## VCo$_{3}$Al$_{2}$ intermetallic [P4/mmm]
PBEsol+SOC results
density of states within about 0.2 eV of the Fermi level: 0.753 states/eV per atom
largest spin moment on one atom: 0.683 μB
largest orbital moment on one atom, in size: 0.020 μB

## Sc$_{4}$Pt$_{3}$ intermetallic [R-3m]
SevenNet-l3i5 (machine-learned potential) results
elastic constant C44: 17.79 GPa
Poisson's ratio (Hill average): 0.388
longitudinal speed of sound in a polycrystal: 3.500 km/s
transverse speed of sound in a polycrystal: 1.499 km/s
elastic Debye temperature: 185.0 K

## RhIr intermetallic [P-3m1]
vdW-DF3-opt1 results
density of states within about 0.2 eV of the Fermi level: 1.411 states/eV per atom
mean Fermi velocity: 4.334 10⁵ m/s

## strontium silver lead chloride (SrAg$_{2}$PbCl$_{6}$) [R-3]
HSE06 results
lowest optical phonon at the zone centre (negative if imaginary): 15.29 cm⁻¹

## monoclinic Sc2Cu2SeSTe2 [C2, monoclinic]
r2SCAN+D3(BJ)-ATM results
calculated band gap: 0.00 eV

## CdAlPSe [R3m]
LDA results
calculated smallest direct gap: 1.415 eV

## CuTl2PS2 [I-4m2]
PET-OMat-S (machine-learned potential) results
remark: without LO-TO splitting
highest zone-center phonon: 268 cm⁻¹

## As4SiS8 [F-43m], at 1 GPa
r2SCAN results
remark: without LO-TO splitting
highest zone-center phonon: 479 cm⁻¹

## barium copper arsenide (BaCu$_{4}$As$_{2}$) [R-3m]
AM05 results
formation energy: -0.35 eV per atom

## scandium zirconium oxide (ScZr$_{3}$O) [Pm-3m]
HSE06 results
bulk modulus: 122 GPa

## magnesium lithium indium selenide (Mg$_{2}$LiInSe$_{4}$) [Cm]
HSE06 results
calculated band gap: 2.26 eV

## Zr$_{2}$PdNi$_{3}$Al$_{2}$ intermetallic [P3m1]
PBEsol results
formation energy: -0.68 eV per atom

## Zr2InZn6 [P6/mmm]
SG4 results
density of states within about 0.2 eV of the Fermi level: 0.520 states/eV per atom

## MgRuGa intermetallic [Pmmm]
HSE06 results
formation energy: -0.30 eV per atom

## lead zinc selenide (Pb$_{3}$Zn$_{2}$Se$_{5}$) [R3m]
MS-PBEl results
remark: doubtful: it includes the strain energy of another functional's geometry
formation energy: -0.48 eV per atom

## CoPSe [P2$_{1}$3]
PET-OMat-S+D3(BJ) (machine-learned potential) results
volume: 14.1 Å³ per atom

## hafnium tantalum oxide (HfTaO$_{4}$) [I4$_{1}$md]
PET-OMat-S (machine-learned potential) results
shear modulus (Hill average): 87.92 GPa
Young's modulus (Hill average): 233.6 GPa
elastic constant C11: 448.8 GPa
elastic constant C12: 51.81 GPa
elastic constant C13: 170.2 GPa
elastic constant C33: 360.0 GPa

## half-Heusler PbNiHf
rSCAN results
volume: 19.4 Å³ per atom

## TiTa2W3 [P4/mmm]
PET-MAD-S 1.6 (machine-learned potential) results
formation energy: -0.06 eV per atom

## rubidium lithium thorium oxide (Rb$_{2}$Li$_{2}$ThO$_{4}$) [C2/m]
r2SCAN results
calculated smallest direct gap: 3.382 eV

## zinc-blende BP
HSE06 results
calculated band gap: 1.98 eV
experimental value: band gap = 2.1 eV (indirect)

## Zn$_{4}$Cu$_{2}$GeSi [P-6m2]
PBEsol results
formation energy: 0.12 eV per atom

## Hf$_{2}$TiRu$_{3}$Al$_{6}$ intermetallic [Imm2]
PET-MAD-S 1.6 (machine-learned potential) results
bulk modulus: 162 GPa

## cubic ZrBaO$_{3}$
PET-MAD-S 1.6 (machine-learned potential) results
volume: 14.8 Å³ per atom
experimental value: volume = 14.73 Å³/atom (diffraction)

## V$_{2}$SiO$_{5}$ [I4$_{1}$/amd], uniaxial [001] strain of -4.5%
r2SCAN results
mean transverse strain: 1.167 %

## AuIn2 [Fm-3m]
LDA results
lowest optical phonon at the zone centre (negative if imaginary): 122.8 cm⁻¹

## strontium lead vanadium oxide (SrPbV$_{2}$O$_{8}$) [P-3]
PBEsol results
remark: doubtful: two programs disagree under PBEsol
hole mass (harmonic mean over directions): 2.270 m_e
Young's modulus (Hill average): 26.62 GPa
elastic constant C11: 34.85 GPa
elastic constant C12: -18.74 GPa
Poisson's ratio (Hill average): 0.182
longitudinal speed of sound in a polycrystal: 2.529 km/s

## NaBiS2 [R-3m]
MACE-MPA-0 (machine-learned potential) results
remark: without LO-TO splitting
highest zone-center phonon: 246 cm⁻¹

## RuSr$_{2}$BO$_{6}$ [Fm-3m]
HSE06 results
remark: not the ground state
calculated band gap: 1.45 eV

## lanthanum zirconium tantalum oxide (LaZrTaO$_{6}$) [P-31c]
MVS results
calculated smallest direct gap: 5.102 eV

## Pt$_{3}$Te$_{5}$Se [R3]
HSE06+D3(BJ) results
remark: doubtful
density of states within about 0.2 eV of the Fermi level: 0.282 states/eV per atom

## YIn2Ga2 [I4/mmm]
r2SCAN results
volume: 23.8 Å³ per atom